How well do first-principles methods describe PbFCl-type BaHCl?

Lattice constant c. Experiment gives 7.202 Å (diffraction). Calculations give 7.234 Å with DFT (r2SCAN), 7.283 Å with DFT (PBE) and 7.089 Å with DFT (PBEsol).

Lattice constant a. Experiment gives 4.399 Å (PbFCl type), 4.394 Å (powder, Guinier X-ray diffraction) and 4.408 Å (diffraction). Calculations give 4.344 Å with DFT (PBEsol), 4.425 Å with DFT (PBE) and 4.401 Å with DFT (r2SCAN).

Density. In the lab it is 4.08 g/cm³ (PbClF type, 298 K). Calculations give 4.33 g/cm³ with DFT (PBEsol), 4.21 g/cm³ with rev-vdW-DF2, 4.048 g/cm³ with DFT (PBE), 4.21 g/cm³ with r2SCAN+rVV10, 4.19 g/cm³ with r2SCAN+D3, 4.29 g/cm³ with vdW-DF-cx, 4.12 g/cm³ with DFT (r2SCAN) and 4.11 g/cm³ with hybrid DFT (HSE06).